Calculated properties

NSTh2 in R-3m | r2SCAN | G: 67 GPa | Young's modulus: 174 GPa
Cu3O19Ta7 in P63/m | PBEsol | G: 44 GPa | Young's modulus: 124 GPa
hexagonal vanadium diboride | r2SCAN | G: 256 GPa | Young's modulus: 596 GPa; vs experimental value: Young's modulus 510 GPa
As3In4RbS2 in P-4m2 | r2SCAN+rVV10 | G: 19 GPa | Young's modulus: 51 GPa
B4Ge3K4Si16 in P-43n | r2SCAN | G: 73 GPa | Young's modulus: 170 GPa
Al4BaPt4 in P4/nmm | r2SCAN | G: 28 GPa | Young's modulus: 72 GPa
Ba2NbNiO6 in Fm-3m | r2SCAN+U | G: 69 GPa | Young's modulus: 178 GPa
Au3Sb4Sm3 in I-43d | r2SCAN | G: 43 GPa | Young's modulus: 111 GPa
CDyFN2 in Cmcm | r2SCAN | G: 56 GPa | Young's modulus: 140 GPa
Ba2La5As3S4 in R-3m | r2SCAN | G: 38 GPa | Young's modulus: 96 GPa
AlCuHf2N4 in P3m1 | r2SCAN | G: 76 GPa | Young's modulus: 204 GPa
LaLiOTe in P4/nmm | r2SCAN+rVV10 | G: 37 GPa | Young's modulus: 91 GPa
BaCdNdPSe2 in Cmcm | r2SCAN | G: 24 GPa | Young's modulus: 62 GPa
Ba3Ca2Ge3 in Cmcm | r2SCAN | G: 19 GPa | Young's modulus: 47 GPa
Cd14Na3RhTe16 in C2 | r2SCAN+rVV10 | G: 12 GPa | Young's modulus: 33 GPa
AlCo4Sc3 in I4/mmm | r2SCAN | G: 70 GPa | Young's modulus: 173 GPa
copper(II) metavanadate in C2/c | r2SCAN+U | G: 16 GPa | Young's modulus: 37 GPa
Mn2Nd2O7 in Fd-3m | r2SCAN | G: 106 GPa | Young's modulus: 269 GPa
Na2Au in I4/mcm | r2SCAN+rVV10 | G: 13 GPa | Young's modulus: 34 GPa
GaH3SeSi4 in P21/m | r2SCAN | G: 13 GPa | Young's modulus: 31 GPa
Ir2AgAs2Cl in I4/mmm | r2SCAN | G: 26 GPa | Young's modulus: 68 GPa
zinc diphosphide in Pna21 | r2SCAN+rVV10 | G: 47 GPa | Young's modulus: 119 GPa; vs experimental value: ZnP2 (P43212): shear modulus 39.3 GPa (by ultrasound, on a single crystal)
Hf2NiS4 in P-1 | r2SCAN | G: 47 GPa | Young's modulus: 118 GPa
1T-tantalum(IV) selenide in P-3m1 | r2SCAN | G: 22 GPa | Young's modulus: 53 GPa
CdKNaTe2 in Cmc21 | r2SCAN+rVV10 | G: 13 GPa | Young's modulus: 32 GPa
Co2CrN3 in Imm2 | r2SCAN | G: 52 GPa | Young's modulus: 141 GPa
AsGa3Se3 in Pc | r2SCAN+rVV10 | G: 30 GPa | Young's modulus: 74 GPa
O6SnTe2 in Pa-3 | r2SCAN | G: 21 GPa | Young's modulus: 52 GPa
Au2CuTi3 in P4/nmm | r2SCAN | G: 64 GPa | Young's modulus: 168 GPa
MoBeSi in Pnma | r2SCAN | G: 118 GPa | Young's modulus: 295 GPa
Be3Ge2SiAs6 in Fdd2 | r2SCAN | G: 60 GPa | Young's modulus: 144 GPa
Hf2N4Ti3 in P-3m1 | r2SCAN | G: 143 GPa | Young's modulus: 358 GPa